ordered Mg0.25Hg0.5Zn0.25Te0.75S0.25 (Cm) by GGA-PBEsol => formation energy from the elements -0.42 eV/atom
LuMo5 (P4/mmm) by PET-OMat-S (machine-learned potential) => volume 17.2 Å^3/atom
zirconium disulfide (ZrS2) (R-3m) by r2SCAN+D3(BJ) (remark: without LO-TO splitting) => ω_max(Γ) 326 cm-1; vs expt.: ZrS2 (P-3m1): highest zone-centre phonon 335 cm⁻¹ (Raman at room temperature)
NiAs-type titanium monosulfide, (10-10)-plane biaxial strain: -1.6% by HSE => lowest zone-centre optic mode frequency (negative when imaginary) 264.0 cm-1
TaVS5 (P-1) by GGA-PBEsol => lowest zone-centre optic mode frequency (negative when imaginary) 85.66 cm-1
BaPb3O4 (I4mm), ε_[100] = +1.5%, uniaxial by GGA-PBEsol (remark: without LO-TO splitting) => ω_max(Γ) 440 cm-1
ZrCoNiGa (Imm2) by HSE => near-Fermi-level density of states (DOS, window half-width ≈ 0.4 eV) 0.130 states/eV per atom, spin polarization near EF 96.98 %, highest spin moment of any atom 1.676 μ_B
Hf2GeS4Se2 (Cm), [010] axis strained by -1.5%, remaining dimensions unchanged by SevenNet-0+D3(BJ) (machine-learned potential) => lowest zone-centre optic mode frequency (negative when imaginary) 52.84 cm-1
K4H2ClBr (P2/m), at 2 GPa by HSE => theoretical Eg^dir 5.065 eV
Ga3AlN3Sb (R3m) by PET-OMat-S (machine-learned potential) (remark: doubtful: the cell is unstable against strain in DFT) => stiffness matrix element C44 12.90 GPa, isotropic Poisson ratio (VRH) 0.331
In2AlNAs2 (I-4m2), (001)-plane biaxial strain: -0.5% by GGA-PBEsol (remark: without LO-TO splitting) => ω_max(Γ) 423 cm-1
BaMg2Cu2 (I4/mmm) by optB88-vdW (remark: without LO-TO splitting) => ω_max(Γ) 260 cm-1
Ti2SnN (R-3m) by PET-OMAD-S (machine-learned potential) => volume 14.1 Å^3/atom
GaAlB2P4 (Amm2) by HSEsol => theoretical Eg^dir 1.425 eV
AgCu2Sn (I-4m2) by r²SCAN => volume 15.7 Å^3/atom
BeCdSi2P4 (I-4) by GGA-PBEsol => static dielectric constant κ 12.4